First-principles data

compound	symmetry	case	functional	remark	result	lab value
NbMoS4	P-6m2	-	PBE+D3(BJ)	-	unit-cell parameter a 3.226 Å; lattice parameter c 11.97 Å	-
InGaBAlP4	Pm	-	SCAN	-	harmonic mean of the directional hole effective masses 0.275 m0	-
w-aluminum nitride	-	(10-10) face, 13.5 Å film	PBEsol	-	E_surf 2.31 J/m²	-
δ-gallium selenide	-	2D form, 2 layers	r2SCAN+D3(BJ)	-	theoretical electronic band gap 1.99 eV	GaSe (P63mc): band gap 3.0 eV (film, 2 layers, 77 K, scanning tunnelling spectroscopy)
MgZnO2	R3m	-	LDA	-	V/N 11.5 Å³/atom	-
ferroelectric lithium tantalate	R3c	-	PBEsol	-	highest phonon frequency at q = 0 for the cell used in the calculation 906.0 cm^-1	-
HgZnS2	P3m1	(11-20) face, 7.9 Å film	PBE	-	EA 4.32 eV	-
Cs2CdHgBr6	Fm-3m	-	HSE06	doubtful: it includes the strain energy of another functional's geometry	mixing energy relative to CsCdBr3 and CsHgBr3 in the Pm-3m structure 4.520 meV atom⁻¹	-
Ta6NbC7	R-3m	Si on the C site (Si(C)) (site 4 of 4), 14.3% Si	r2SCAN	-	electronic DOS in a window of about ±0.4 eV centered on the Fermi energy 0.402 states/eV per atom	-
CuPt-ordered In2PAs	R3m	-	PET-OMat-S (machine-learned potential)	-	V/N 28.0 Å³/atom	-
W4Ag	I4/mmm	-	EAM (force field)	without LO-TO splitting	highest Γ-point phonon frequency 199 cm^-1	-
Ti4FeCo5Ga2	Amm2	-	r2SCAN	doubtful	electronic DOS in a window of about ±0.4 eV centered on the Fermi energy 0.978 states/eV per atom; spin polarization around the Fermi energy -30.07 %; largest atomic spin magnetic moment 2.484 μB	-
Ti4O5	I4/m	N on the O site (N(O)) (5-fold site), 1 in 20	GFN1-xTB (tight binding)	-	electronic DOS in a window of about ±0.4 eV centered on the Fermi energy 1.781 states/eV per atom	-
FeOCl-type hafnium nitride chloride	-	neutral Cl vacancy (V(Cl)), 24-atom cell	PBE+D3(BJ)	-	average displacement of first-nearest-neighbor atoms away from the defect site 0.022 Å; displacement d_max of the most displaced host atom 0.063 Å	-
TiSn2Se6	P-3m1	-	PBE+D3(BJ)	-	unit-cell parameter a 3.742 Å; lattice parameter c 17.80 Å	-
K2TaNbO6	Fm-3m	neutral O vacancy (V(O)), 30-atom cell, from the pure elements	PBE	-	formation enthalpy 5.62 eV	-
Mg2Cd	Cmcm	(0 0 1) face, 12.6 Å film	PBE	-	electronic DOS in a window of about ±0.2 eV centered on the Fermi energy 0.432 states/eV per atom	-
CaH2O2	-	sheet	WC	-	EA 1.17 eV	-
Ba2SeS	P4/mmm	-	PBE	-	theoretical density 4.565 g/cc; ⟨dNN⟩ 3.273 Å; average bond length from S to its 6 closest atoms 3.273 Å; average bond length from Se to its 6 closest atoms 3.273 Å	-
α-gallium oxide	R-3c	(0001) face, 6.7 Å film	PBE0@PBE	-	valence band maximum below the vacuum level 8.94 eV	-
Ge4O2SeTe	Pm	-	optB86b-vdW	-	electronic DOS in a window of about ±0.4 eV centered on the Fermi energy 0.054 states/eV per atom	-
titanium monoxide	-	(10-11)-oriented film, about 7 Å thick	HSE03	doubtful: this k-mesh is coarse for a metal	vacuum work function 3.41 eV	-
WGeSi	I4mm	(1 0 0) face, 8.1 Å film	MS2	-	vacuum work function 4.95 eV	-
SnGeO4	Cmmm	(1 0 0) face, 12.9 Å film	HSE06	-	valence band maximum below the vacuum level 9.10 eV	-